First-principles data

formula, space group, system, method, remark, result, lab value
LiNiSn, P6₃/mmc, -, r²SCAN, -, "r2SCAN electron-phonon resistivity at 300 K in the lowest-resistivity direction 10.15 μΩ cm; resistivity anisotropy ρ_max/ρ_min (r2SCAN) 1.26; phonon-limited resistivity at 77 K from the Ziman formula (r2SCAN) 2.03 μΩ cm; temperature coefficient of resistivity (TCR) due to electron-phonon scattering at 300 K, calculated with r2SCAN 0.357 % per K; Drude relaxation time at 300 K (r2SCAN) 12.1 fs; Drude plasma frequency calculated with r2SCAN 6.08 eV", -
monoclinic Ga₂O₃, -, -, "a calculation of effective masses (r2SCAN on HSE06's structure, without spin-orbit coupling)", -, m_h* along the lightest direction 2.33 m_0; largest principal effective mass of holes 6.89 m_0; vertical energy spacing from the valence band edge to the next band below 0.51 eV; closest approach in energy of the next band to the lowest conduction band in the vicinity of the CBM 3.27 eV; minimum energy spacing between the highest and second-highest valence bands near the band edge 0.19 eV, -
CaB₂C₆, P6/mmm, -, r²SCAN, -, formation energy -0.2 eV/atom, -
BaInSbO, Pmn2₁, -, "r2SCAN, averaged at 300 K", -, mean hole effective mass m_h* 0.33 m_0, -
CoSbTe, P2₁3, -, r²SCAN, -, mean atomic volume 20 Å³ per atom, -
Li₄PdPt₃, P6̄m2, -, r2SCAN+rVV10, -, "highest Drude plasma frequency along any direction 8.12 eV; plasma frequency anisotropy (ω_p,max − ω_p,min) 4.60 eV", -
CsCl-type PdAl, -, -, PBEsol, -, mean atomic volume 14 Å³ per atom, -
Tl2Ac2CdSe5, P3m1, -, r²SCAN, without LO-TO splitting, highest phonon wavenumber at q = 0 (without LO–TO splitting) 199 cm^-1, -
RbY2CuS4, Cmcm, -, HSE06, -, calculated direct gap E_g^dir 2.12 eV, -
TlCuSnSe3, C2/m, temperature: 300, "Boltzmann equation in PET-MAD, on a structure that the potential relaxed and DFT didn't", -, "directionally averaged lattice contribution to the thermal conductivity at 300 K (MLFF + BTE) 0.61 W m⁻¹ K⁻¹; κ_ph at 300 K along the most thermally conductive direction, from the BTE using a machine learning potential (MLP) 0.78 W m⁻¹ K⁻¹; phonon thermal conductivity κ_ph in the direction where it is lowest, from the Boltzmann equation with an ML potential at 300 K 0.29 W m⁻¹ K⁻¹; κ_L anisotropy (max/min) at 300 K from the phonon BTE with an ML potential 2.71; average lattice thermal conductivity without isotope scattering at 300 K from the Boltzmann transport equation with a machine-learned interatomic potential 0.61 W m⁻¹ K⁻¹; avg. phonon linewidth/frequency (300 K, BTE, ML potential) 4.0 %", -
TiAs, P63/mmc, -, r²SCAN, -, "electrical resistivity due to phonon scattering at 300 K along the least resistive direction 33.17 μΩ cm; resistivity anisotropy ρ_max/ρ_min 1.39; phonon-limited resistivity at 77 K from the Ziman formula (r2SCAN) 3.95 μΩ cm; temperature coefficient of resistivity (TCR) due to electron-phonon scattering at 300 K, calculated with r2SCAN 0.39 % per K; Drude relaxation time at 300 K (r2SCAN) 20.1 fs; Drude plasma frequency calculated with r2SCAN 2.58 eV", -
NaIn₂Te₄, I422, -, r2SCAN+rVV10, -, ω_max(Γ) without LO-TO splitting 194 cm^-1; min. optical phonon freq. 28 cm^-1; Na vibrational wavenumber (in phase with its own images) 91 cm^-1, -
Tl3OBr, P63/mmc, -, "an optimally tuned hybrid (PBE-based, with a spin-orbit correction)", -, calculated difference between the minimum direct gap and the fundamental gap with the optimally tuned hybrid functional 0.00 eV, -
NaPb2LaSe4, I4/mmm, -, HSE06, -, total magnetic moment per atom 0.0 μB per atom, -
Zn₄PtO₅, P4₂/mmc, temperature: 300, "Boltzmann equation in PET-MAD, on a structure that the potential relaxed and DFT didn't", -, "coherence fraction κ_C/κ_L at 300 K (MLIP, BTE) 1 %; relative weight of the four-phonon channel in the scattering of phonons that carry heat, from MLIP-based Boltzmann transport at 300 K 11 %; phonon mean free path at 50% cumulative lattice thermal conductivity at 300 K (BTE, machine-learning potential) 59.1 nm", -
Sc₅Rh₄Cd₇, P4/mmm, -, r²SCAN, -, degree of current spin polarization (negative when minority-spin dominated) 0.0 %; ħω_p (minimum over directions) 3.54 eV; highest Drude plasma frequency along any direction 4.35 eV; ρλ 18.8 10⁻¹⁶ Ω m²; ρλ along the best axis 17.3 10⁻¹⁶ Ω m²; resistivity scaling figure of merit ρ_0 × λ (worst axis) 22.9 10⁻¹⁶ Ω m², -
Sr₂CdBr₂Cl₄, C2, -, r2SCAN+D3, -, crystallographic density D_x 3.68 g/cm^3; decomposition energy (negative if stable) 107 meV atom⁻¹, -
LiSbS₂, R3̄m, -, "r2SCAN, of the electrons alone, at long wavelengths", -, RI 3.165; birefringence 0.786, -
CuCdSbSe₄, I4̄, -, HSE06, -, calculated direct gap E_g^dir 0.96 eV, -
Nb₂CCl₂, R3̄m, -, r2SCAN+rVV10, -, energy barrier for interlayer sliding 1.25 meV/Å^2; sliding barrier ΔE_slide (larger value if there are two inequivalent gaps) 1.25 meV/Å^2, -
Eu2OsRh4B4, Fmmm, -, r²SCAN, -, crystallographic density D_x 10.28 g/cm^3; decomposition energy (negative if stable) 16 meV atom⁻¹; E_coh per atom 6.00 eV/atom; density of states at the Fermi level 0.59 per eV per atom, -
Ra₂P₂S₆, R3̄m, -, G0W0 with spin-orbit coupling, -, calculated E_g 4.1 eV, -
AuPo₂Cl, Cmcm, -, r2SCAN+rVV10, -, crystallographic density D_x 9.43 g/cm^3; decomposition energy (negative if stable) -29 meV atom⁻¹; E_coh per atom 2.84 eV/atom; density of states at the Fermi level 0.10 per eV per atom, -
Li₃Cu₂SbO₆, Fddd, -, r²SCAN, -, crystallographic density D_x 5.26 g/cm^3; decomposition energy (negative if stable) 47 meV atom⁻¹; E_coh per atom 4.22 eV/atom, -
YRh₂Si₂, I4/mmm, -, r²SCAN, -, crystallographic density D_x 7.18 g/cm^3; decomposition energy (negative if stable) -103 meV atom⁻¹; E_coh per atom 6.06 eV/atom; density of states at the Fermi level 0.45 per eV per atom, -
LuSiB₃O₈, P2₁/c, -, r²SCAN, -, mean atomic volume 9 Å³ per atom, -
TaNbS4, P-6m2, -, "r2SCAN+rVV10, from the optical spectrum", -, Drude plasma frequency 1.97 eV, -
CrS, Fm3̄m, -, r²SCAN, -, mean atomic volume 16 Å³ per atom, CrS (P63/mmc): volume = 14.81 Å³/atom (diffraction)
TiCuGa, P6₃/mmc, -, r²SCAN, -, mean atomic volume 14 Å³ per atom, -
Rb₆Cd₈O₁₁, P2₁/c, temperature: 300, r²SCAN, -, "4-phonon to total scattering rate ratio for heat-carrying modes (phonon BTE, r2SCAN, 300 K) 13 %; MFP below which phonons contribute 50% of κ_lat at 300 K (r²SCAN, BTE) 8.2 nm", -
GdMgFeH₆, F4̄3m, -, r²SCAN, -, ω_max(Γ) without LO-TO splitting 1606 cm^-1; min. optical phonon freq. 164 cm^-1; H vibrational wavenumber (in phase with its own images) 1067 cm^-1, -
CuIn3Ir2S8, Imm2, -, r²SCAN, -, crystallographic density D_x 6.21 g/cm^3; decomposition energy (negative if stable) 18 meV atom⁻¹; E_coh per atom 4.12 eV/atom, -